Computed values

crystal & symmetry & functional & bulk modulus [GPa] & observed \\
\hline
α-SnS & Pnma & r2SCAN+rVV10 & 33 & bulk modulus 36.6 GPa (synchrotron powder XRD under pressure) \\